Calculated properties

Compound	Space group	System	Functional	Result	measured
Ag	Fm-3m	-	GFN1-xTB (tight binding)	volume per atom 18.9 A^3/atom	volume 17.05 Å³/atom (293 K, diffraction)
GeC3Si6	Cm	+1% isotropic strain within the (001) plane	DFT-PBEsol	density of states within about 0.2 eV of the Fermi energy 0.111 states/eV per atom; E_strained − E_unstrained 1.793 meV/atom; average in-plane stress (σ_xx + σ_yy)/2 (tensile > 0) 2.131 GPa	-
ZnSnO2	Aem2	-	DFT (LDA)	m_e* 0.65 m_e	-
GaIn3P4	Cm	lattice fixed to that of In3GaAs4	DFT-HSE06	calculated minimum direct band gap 0.928 eV	In0.75Ga0.25P (P63mc): band gap 1.6 eV (nanostructure, 10 K, photoluminescence assigned to band-to-band emission)